First-principles data

TiNbO4 (I-4m2), +2% uniaxial strain along [001], other dimensions held by GGA-PBEsol => net moment 0.11 μB/atom
Co<sub>3</sub>Ga<sub>2</sub>V (Cmmm) by r2SCAN+rVV10 => net moment 0.35 μB/atom
MnFeNiGa (F-43m), at 10 GPa by PBEsol+SOC => net moment 1.00 μB/atom; vs experiment: MnFeNiGa (F-43m) at ambient pressure: saturation moment per atom 0.8625 μB (5 K, SQUID magnetometry)
HfPtReSe<sub>6</sub> (P3m1) by mBEEF => net moment 0.18 μB/atom
CuAl2-type BFe<sub>2</sub>, at 8 GPa by DFT-LDA => net moment 1.26 μB/atom; vs experiment: BFe2 (CuAl2 type, I4/mcm) at ambient pressure: saturation moment per atom 1.27 μB
Fe<sub>5</sub>Mn (P2/m) by HSE06 hybrid DFT => net moment 3.06 μB/atom
CoIn<sub>2</sub>Ni<sub>2</sub> (P3m1) by WC => net moment 0.26 μB/atom
MoS<sub>2</sub>Te<sub>2</sub>Ti (P-6m2) by DFT-LDA => net moment 0.00 μB/atom
CoI<sub>6</sub>Sn<sub>2</sub> (C2/m) by r2SCAN+rVV10 => net moment 0.33 μB/atom
CoNiHg2 (P4/mmm) by HSE06 hybrid DFT => net moment 0.44 μB/atom
TaMoCo4 (F-43m), on the lattice of HfMoCo4 by DFT-LDA => net moment 0.00 μB/atom
CuNi (Pmmn) by DFT-LDA => net moment 0.08 μB/atom
NiO<sub>3</sub>Sn (R3c) by r2SCAN meta-GGA (remark: not the ground state) => net moment 0.40 μB/atom
Co<sub>4</sub>GaLu (F-43m) by PBEsol+SOC => net moment 0.76 μB/atom
CCrFe<sub>2</sub>Sn (P4/mmm), -1.5% uniaxial strain along [001] by DFT-LDA (remark: doubtful: the cells may be in different spin or electronic states, so their differences needn't come from the stated change) => net moment 0.84 μB/atom
1T-VTe2 (P-3m1), +2.25% shear strain between [1-100] and [11-20] by rVV10 => net moment 0.40 μB/atom
L12 GeMn<sub>3</sub>, +2% biaxial strain in the (001) plane by HSEsol => net moment 3.18 μB/atom; vs experiment: unstrained GeMn3 (D0_22, I4/mmm): saturation moment per atom 0.23 μB (298 K, composition Mn3.4Ge)
Cr<sub>3</sub>Sb<sub>8</sub>W (P422), -2.4% biaxial strain in the (110) plane by r2SCAN meta-GGA => net moment 0.79 μB/atom
B<sub>4</sub>Fe<sub>6</sub>MnPd (Amm2) by HSE06 hybrid DFT => net moment 1.62 μB/atom
MnPt<sub>2</sub>Ti (I4/mmm) by r2SCAN+rVV10 => net moment 0.98 μB/atom
Ni5Cu (P4/mmm), on the lattice of Ni5Ag by rVV10+SOC => net moment 0.47 μB/atom
Co<sub>2</sub>MnSb (Fm-3m), on the lattice of Co2MnGa by r2SCAN meta-GGA => net moment 1.50 μB/atom
Li<sub>7</sub>Ni (Fm-3m), on the lattice of NiAg7 by DFT-LDA => net moment 0.00 μB/atom
AuCrTe<sub>4</sub> (P2/m) by r2SCAN meta-GGA (remark: not the ground state) => net moment 0.50 μB/atom